Computed values

crystal & symmetry & case & functional & volume [Å3/atom] & expt. \\
\hline
trigonal InAl$_2$P$_3$ & P3m1, #156 & - & DFT-PBEsol & 22.0 & - \\
tetragonal SrAgBi & I4$_1$md, #109 & - & HISS & 31.8 & SrAgBi (P63/mmc): volume 29.10 Å³/atom (diffraction) \\
monoclinic CaAs$_2$ & P2$_1$/m, #11 & - & DFT (LDA) & 21.2 & - \\
cubic Co$_3$Al & Fm-3m, #225 & - & DFT-PBEsol & 11.0 & - \\
Pb5ZnSe2Te4 & P3m1 & - & hybrid DFT (HSE06) & 40.6 & - \\
triclinic MgBi$_4$O$_8$ & P-1, #2 & -2% biaxial strain in the (001) plane & DFT-PBEsol & 14.7 & - \\
tetragonal SrAuCuGe$_2$ & I-4m2, #119 & +1.5% biaxial strain in the (001) plane & HSE12 & 20.4 & - \\
trigonal Ga$_2$Al$_4$AsSb$_5$ & P3m1, #156 & - & hybrid DFT (HSE06) & 28.1 & - \\